First-principles data

HSE06 hybrid DFT predicts that RbTlH$_2$S$_2$ (space group No. 6) has a calculated smallest direct band-gap energy E$_g$,dir of 2.73 eV, a density of 3.81 g/cc and a formation energy ΔE$_{cp}$ relative to the most competing phases of 10 meV/atom.
HSE06 hybrid DFT predicts that thortveitite-type In$_2$Si$_2$O$_7$ has a calculated smallest direct band-gap energy E$_g$,dir of 4.85 eV.
HSE06 hybrid DFT predicts that K$_2$Zn(CO$_3$)$_2$ (space group No. 12) has a calculated smallest direct band-gap energy E$_g$,dir of 5.19 eV.
HSE06 hybrid DFT predicts that AcBiO$_2$Se (space group No. 8) has a calculated smallest direct band-gap energy E$_g$,dir of 2.47 eV.
HSE06 hybrid DFT predicts that BaHfV$_2$O$_8$ (space group No. 12) has a calculated smallest direct band-gap energy E$_g$,dir of 4.75 eV.
HSE06 hybrid DFT gives NaAuS$_2$ (space group No. 38) a calculated smallest direct band-gap energy E$_g$,dir of 1.72 eV.
HSE06+D3 predicts that Bi$_3$TeBr$_7$ (space group No. 164) has a calculated smallest direct band-gap energy E$_g$,dir of 2.98 eV, a density of 5.87 g/cc and a formation energy ΔE$_{cp}$ relative to the most competing phases of 17 meV/atom.
r²SCAN+rVV10 gives Sn$_4$TeBr$_6$ (space group No. 8) a calculated smallest direct band-gap energy E$_g$,dir of 1.81 eV.
HSE06 hybrid DFT predicts that cinnabar (HgS) (space group No. 154) has a calculated smallest direct band-gap energy E$_g$,dir of 2.26 eV. Experimentally, it has a band gap of 2.1 eV (cinnabar (alpha), direct).
r²SCAN+rVV10 predicts that Hg3P2Cl2 (space group C2/m) has a calculated smallest direct band-gap energy E$_g$,dir of 1.65 eV.
HSE06 hybrid DFT predicts that cubic Li$_3$Sb has a calculated smallest direct band-gap energy E$_g$,dir of 3.03 eV. When Li3Sb (Fm-3m) is measured, the smallest direct gap is 3.1 eV (film, optical).
r2SCAN meta-GGA predicts that Ba$_2$Bi$_2$O$_2$Se$_3$ (space group No. 12) has a calculated smallest direct band-gap energy E$_g$,dir of 1.70 eV.